Calculated properties

crystal; symmetry; lab value; method; average volume per atom [Å^3/atom]
ZnSe; -; volume = 22.76 Å³/atom (diffraction); GGA-PBEsol; 22.4
ordered Cd0.5Zn0.5Cl2; C2/m; -; PBE+D3(BJ); 23.2
NaBa3BiO6; R-3c; -; DFT-LDA; 16.7
YFeNiPt3; P-6m2; -; SevenNet-0 (machine-learned potential); 17.0
ordered Sn0.3Ge0.3Si0.4; Cm; -; GGA-PBE; 25.9
Ga3P3H2; R3m; -; PBE+D3(BJ); 17.2
In8Al2P6Sb3As; Pm; -; DFT-LDA; 26.6
Cd2SeS; P-4m2; -; r²SCAN; 27.2
Fe2CoNiB2; Fmm2; -; PET-OMat-S (machine-learned potential); 8.8
TaW3CN3; P3m1; -; r²SCAN; 10.4
ordered CdSe0.5S0.25Te0.25; Pmm2; -; Stillinger-Weber (force field); 28.4
HfTiO4; P21/m; -; GGA-PBEsol; 18.4
GaAlPN; I212121; -; GGA-PBE; 15.3
Sb; Fm-3m; volume = 24.49 Å³/atom (diffraction); r²SCAN; 27.2
YAlF6; P4/mmm; -; r²SCAN; 16.1
TaW2; Fmmm; -; EAM (force field); 16.4
ordered Cd0.5Zn0.5Te; R3m; -; DFT-LDA; 30.0
CaZnCd2O4; P-42m; -; DFT-LDA; 14.7
VWN2; Imm2; -; GGA-PBEsol; 9.2
Zr3ScInGa; P3m1; -; GGA-PBE; 21.4
Hf2TiS6; C2/m; -; rev-vdW-DF2; 20.9
MoAl5; P6322; volume = 15.43 Å³/atom (diffraction); PET-OMat-S (machine-learned potential); 15.4
ordered Mg0.5Cd0.5SnO3; R3; -; RPBE; 12.9
Ni3Sn4; C2/m; volume = 17.86 Å³/atom (diffraction); GGA-PBEsol; 17.5